First-principles data

| crystal | symmetry | system | theory | average volume per atom [A^3/atom] | measured |
|---|---|---|---|---|---|
| W3MoSe8 | P-6m2 | +1.2% biaxial strain in the (0001) plane | rVV10 | 21.8 | - |
| GeO | Pca21 | - | BEEF-vdW | 19.6 | - |
| Sc2AgAsSe2 | I-4m2 | ε_[100] = +1%, uniaxial | optB88-vdW | 28.2 | - |
| ordered ZnSe0.75Te0.25 | Cm | - | N12 | 23.9 | - |
| Ca2Pd3As | R-3m | - | DFT-HSE06 | 19.0 | - |
| L12 Pt3Cr | Pm-3m | ε_biax = +0.75% in the (001) plane | DFT-r2SCAN | 14.9 | unstrained Pt3Cr (Pm-3m): volume = 14.52 Å³/atom (diffraction) |
| SO3 | P21/c | ε_biax = +2% in the (010) plane | rVV10 | 13.7 | unstrained SO3 (P21/c): volume = 13.78 Å³/atom (diffraction) |
| GaCuRhCa2 | Imm2 | pressurized to 0.5 GPa | PET-OMat-S (machine-learned potential) | 20.7 | - |
| PdCo2Mn | P4mm | pressurized to 9 GPa | AM05 | 11.7 | - |
| Nb3Mo2WB6 | C2 | - | MS0 | 10.7 | - |
| Ag4Cu4Ge | I4/mmm | - | DFT-r2SCAN | 14.7 | - |
| BeTe | F-43m | - | GFN1-xTB (tight binding) | 21.4 | - |
| BeNa2GeSe3S | P1 | ε_biax = +1.5% in the (001) plane | DFT-r2SCAN | 23.8 | - |
| Ag2SrSe2 | P-3m1 | - | optB88-vdW | 25.4 | - |
| TaNbAsP | Pmm2 | -1% biaxial strain in the (001) plane | DFT-HSE06 | 16.2 | - |
| SnSrF6 | R-3 | - | DFT-HSE06 | 13.7 | - |
| Pt7Ni2 | P-31m | - | BEEF-vdW | 15.1 | - |
| Au2ScLuO6 | P2/m | ε_biax = +4.5% in the (100) plane | DFT-HSE06 | 14.3 | - |
| MgTe | F-43m | - | PET-OMAD-S (machine-learned potential) | 33.3 | MgTe (P63mc): volume = 33.00 Å³/atom (diffraction) |
| half-Heusler PtScSb | - | - | DFT-r2SCAN | 21.4 | - |
| ordered In0.25Ga0.25Al0.5P | I-4 | - | DFT (LDA) | 21.2 | - |
| SrAg3Ga | I4mm | - | MS1 | 22.7 | - |
| BiTa2K3O9 | P-3m1 | - | HISS | 12.9 | - |
| Bi2AgPt | P-3m1 | - | DFT-PBEsol | 23.9 | - |
| InTi3B | Pm-3m | - | HSE12 | 15.8 | - |
| PtRhLaCa | Amm2 | - | DFT-HSE06 | 23.4 | - |
| Sb4S5 | P21 | - | rVV10 | 29.1 | - |
| Sr6Ag3Al2Sn | C2 | - | r2SCAN+D3(BJ)-ATM | 32.5 | - |
| ordered Mg0.5Zn0.5O | Pmmn | ε_biax = +3% in the (100) plane | DFT-PBEsol | 9.9 | - |
| Zn2HgCd3Te6 | Cm | ε_biax = +3% in the (100) plane | PET-MAD-S 1.6 (machine-learned potential) | 33.5 | - |
| LaAu2Cd2 | I4/mmm | - | DFT-r2SCAN | 23.5 | - |
| ThNI | P4/nmm | - | r2SCAN+D3(BJ) | 26.2 | - |